First-principles data

antifluorite magnesium plumbide was studied in AM05, where its electronic DOS in a window of about ±0.4 eV centered on the Fermi energy equals 0.117 states/eV per atom.
rock-salt hafnium mononitride [Fm3̄m, No. 225] was studied in DFT-PBEsol, where its electronic DOS in a window of about ±0.4 eV centered on the Fermi energy equals 0.294 states/eV per atom, its G_Hill equals 172.6 GPa, its Young's modulus (Voigt–Reuss–Hill average) equals 432.9 GPa, its elastic stiffness c11 equals 663.7 GPa, its elastic stiffness c12 equals 108.6 GPa and its elastic stiffness c44 equals 124.3 GPa. Measurements on HfN (Fm-3m) find a shear modulus of 174 GPa (rock salt), a Young's modulus of 420 GPa (ceramic, 298 K, 5% porosity), a C11 of 679 GPa (rock salt), a C12 of 119 GPa (rock salt) and a C44 of 150 GPa (rock salt).
Within PBE+D4, Na₅Mg [P6̄2m, No. 189] is found to have an electronic DOS in a window of about ±0.4 eV centered on the Fermi energy of 0.460 states/eV per atom.
HfAlB₄ [Pmmm, No. 47] was studied in optB88-vdW, where its electronic DOS in a window of about ±0.4 eV centered on the Fermi energy equals 0.136 states/eV per atom.
SrCa [P4/mmm] was studied in DFT-PBEsol (remark: doubtful: the average over energy may be far from the value at the Fermi level itself, and can even change the other way), where its electronic DOS in a window of about ±0.4 eV centered on the Fermi energy equals 1.239 states/eV per atom.
Within DFT (LDA), α-magnesium metal is found to have an electronic DOS in a window of about ±0.4 eV centered on the Fermi energy of 0.372 states/eV per atom.
CrW₃ [Fm3̄m, No. 225] was studied in DFT (LDA), where its electronic DOS in a window of about ±0.4 eV centered on the Fermi energy equals 0.583 states/eV per atom.
Within DFT-PBE, fcc platinum is found to have an electronic DOS in a window of about ±0.4 eV centered on the Fermi energy of 1.556 states/eV per atom, a G_Hill of 54.58 GPa, a Young's modulus (Voigt–Reuss–Hill average) of 152.6 GPa, an elastic stiffness c11 of 307.9 GPa, an elastic stiffness c12 of 220.8 GPa and an elastic stiffness c44 of 63.46 GPa. Experiment gives it a shear modulus of 61 GPa (polycrystal, 291 K, pure, cast), a Young's modulus of 170 GPa (fcc, 293 K), a C11 of 347 GPa (cubic, single crystal, 298 K), a C12 of 250 GPa (single crystal) and a C44 of 76.5 GPa (fcc).
gold (Au) [Im3̄m, No. 229] was studied in DFT-PBE, where its electronic DOS in a window of about ±0.4 eV centered on the Fermi energy equals 0.285 states/eV per atom.
Within DFT (LDA), LaYRu₆B₄ [P6/mmm, No. 191] is found to have an electronic DOS in a window of about ±0.4 eV centered on the Fermi energy of 0.712 states/eV per atom and a mixing energy relative to YRu₃B₂ and LaRu₃B₂ in the P6/mmm structure of 10.98 meV atom⁻¹.
Within DFT-r2SCAN, Mg₃PbSe₄ [Pm3̄m, No. 221] is found to have an electronic DOS in a window of about ±0.4 eV centered on the Fermi energy of 0.025 states/eV per atom and a mixing energy relative to PbSe and MgSe in the Fm3̄m structure of 130.3 meV atom⁻¹.
Within DFT-PBEsol, HfNbB₄ [Pmmm, No. 47] is found to have an electronic DOS in a window of about ±0.4 eV centered on the Fermi energy of 0.241 states/eV per atom, a G_Hill of 240.4 GPa, a Young's modulus (Voigt–Reuss–Hill average) of 562.3 GPa, a max. Γ phonon freq. (computed cell) of 832.6 cm-1, a mixing energy relative to HfB₂ and NbB₂ in the P6/mmm structure of 1.107 meV atom⁻¹ and an isotropic Poisson ratio (VRH) of 0.170. As measured, Nb0.5Hf0.5B2 (alloy, P6/mmm) has a Young's modulus of 586 GPa (97.4% dense, micro-indentation at 3 N).
Sc₃Rh₂Au [P3̄m1, No. 164] was studied in DFT-PBEsol, where its electronic DOS in a window of about ±0.4 eV centered on the Fermi energy equals 0.635 states/eV per atom, its G_Hill equals 40.65 GPa, its Young's modulus (Voigt–Reuss–Hill average) equals 111.1 GPa, its max. Γ phonon freq. (computed cell) equals 254.4 cm-1, its mixing energy relative to ScRh and ScAu in the Pm3̄m structure equals 53.7 meV atom⁻¹ and its isotropic Poisson ratio (VRH) equals 0.366.
pyrite-type palladium diantimonide was studied in DFT-PBE, where its electronic DOS in a window of about ±0.4 eV centered on the Fermi energy equals 0.372 states/eV per atom.
Within DFT-PBEsol, fcc iridium [Fm3̄m, No. 225] is found to have an electronic DOS in a window of about ±0.4 eV centered on the Fermi energy of 0.942 states/eV per atom, a G_Hill of 243.1 GPa, a Young's modulus (Voigt–Reuss–Hill average) of 604.2 GPa, an elastic stiffness c11 of 649.1 GPa, an elastic stiffness c12 of 262.4 GPa and an elastic stiffness c44 of 283.3 GPa. Experimentally, it has a shear modulus of 209 GPa (polycrystal, 298 K), a Young's modulus of 528 GPa (fcc), a C11 of 580 GPa (fcc, 298 K), a C12 of 242 GPa (fcc, 298 K) and a C44 of 256 GPa (single crystal, 300 K).
AlIn [P4/mmm, No. 123] was studied in DFT (LDA), where its electronic DOS in a window of about ±0.4 eV centered on the Fermi energy equals 0.429 states/eV per atom.
AlB2-type vanadium diboride was studied in DFT-PBEsol, where its electronic DOS in a window of about ±0.4 eV centered on the Fermi energy equals 0.375 states/eV per atom, its G_Hill equals 259.2 GPa, its Young's modulus (Voigt–Reuss–Hill average) equals 603.6 GPa, its elastic stiffness c11 equals 714.2 GPa, its elastic stiffness c12 equals 122.2 GPa and its elastic stiffness c13 equals 132.4 GPa. Experimentally, it has a Young's modulus of 510 GPa.
LiScAl₆ [Fm3̄m, No. 225] was studied in DFT-PBE, where its electronic DOS in a window of about ±0.4 eV centered on the Fermi energy equals 0.340 states/eV per atom, its max. Γ phonon freq. (computed cell) equals 358.9 cm-1 and its mixing energy relative to ScAl₃ and LiAl₃ in the Pm3̄m structure equals 5.222 meV atom⁻¹.
α-Ti [P63/mmc] was studied in DFT-PBE, where its electronic DOS in a window of about ±0.4 eV centered on the Fermi energy equals 1.255 states/eV per atom.
rock-salt TaC [Fm-3m] was studied in DFT-PBEsol, where its electronic DOS in a window of about ±0.4 eV centered on the Fermi energy equals 0.307 states/eV per atom, its orientationally averaged unscreened plasma frequency equals 8.293 eV and its ⟨ρλ⟩ (orientational average) equals 6.933 10⁻¹⁶ Ω m². Experiment gives TaC (Fm-3m) a plasma energy of 7.9 eV (fit to optical phase data).
Within DFT-PBEsol, B2 ScRu is found to have an electronic DOS in a window of about ±0.4 eV centered on the Fermi energy of 0.917 states/eV per atom, a G_Hill of 57.72 GPa, a Young's modulus (Voigt–Reuss–Hill average) of 154.2 GPa, an elastic stiffness c11 of 261.9 GPa, an elastic stiffness c12 of 103.9 GPa and an elastic stiffness c44 of 46.70 GPa. Experiment gives ScRu (Pm-3m) a Young's modulus of 155 GPa (B2).
Sc₃SnC [Pm3̄m, No. 221] was studied in DFT (LDA), where its electronic DOS in a window of about ±0.4 eV centered on the Fermi energy equals 0.447 states/eV per atom.
CuIr [P4/mmm, No. 123] was studied in DFT-PBEsol, where its electronic DOS in a window of about ±0.4 eV centered on the Fermi energy equals 1.327 states/eV per atom and its mixing energy relative to Ir and Cu in the Fm3̄m structure equals 274.2 meV atom⁻¹.
hcp aluminum [P6₃/mmc, No. 194] was studied in DFT-PBEsol, where its electronic DOS in a window of about ±0.4 eV centered on the Fermi energy equals 0.410 states/eV per atom.